Simulation summary

BiAu2SbTe2 [#9] / r2SCAN+rVV10 / V/N 27.8 Å3/atom
Cs2LiRh2ZnAs2Se2 [P-4m2] / r2SCAN / V/N 24.8 Å3/atom
MgSb2 [#96] / r2SCAN+rVV10 / V/N 30.1 Å3/atom
Ca4GaSn3 [Pmm2] / r2SCAN / V/N 29.4 Å3/atom
Al2Zr2GeO6(BO3)2 [#5] / r2SCAN / V/N 9.7 Å3/atom
Sc2B2Se [#187] / r2SCAN / V/N 13.7 Å3/atom
NaNiGa2Al4 [#123] / PBEsol / V/N 17.5 Å3/atom
Zr2BeBN [P63/mmc] / r2SCAN / V/N 11.7 Å3/atom
Mg2Hf3N5 [#166] / r2SCAN / V/N 11.2 Å3/atom
Sr4Mn3O10 [#64] / r2SCAN+U / V/N 12.6 Å3/atom [experiment: volume = 12.58 Å³/atom (293 K, diffraction)]
In3Ga3TeSe5Cl6 [#1] / HSE06 / V/N 31.7 Å3/atom
Nb6V3O11 [#8] / r2SCAN+U / V/N 11.6 Å3/atom
BaMnSnBi [#139] / r2SCAN+rVV10 / V/N 31.7 Å3/atom
CdZnSn2As4 [#82] / rev-vdW-DF2 / V/N 27.2 Å3/atom
rubidium hexafluoroplumbate (Rb2PbF6) [#164] / r2SCAN0 / V/N 17.2 Å3/atom
Sc3Al8Ge [#12] / r2SCAN / V/N 17.0 Å3/atom
nickel diphosphide (NiP2) [#61] / r2SCAN / V/N 13.6 Å3/atom [experiment: NiP2 (C2/c): volume = 14.50 Å³/atom (diffraction)]
RbCo5S8 [#12] / r2SCAN / V/N 16.4 Å3/atom
HgGe5Si2SbAs [#44] / r2SCANh / V/N 24.2 Å3/atom
AgCdZn2 [#31] / r2SCAN / V/N 16.6 Å3/atom
rhodium vanadate (RhVO4) [#4] / r2SCANh / V/N 10.1 Å3/atom
Sc4Be3Si5 [P-6m2] / r2SCAN / V/N 15.4 Å3/atom
SrWSiN4 [P1] / r2SCAN / V/N 15.2 Å3/atom
YSc2Zr2N5 [#12] / r2SCAN / V/N 12.3 Å3/atom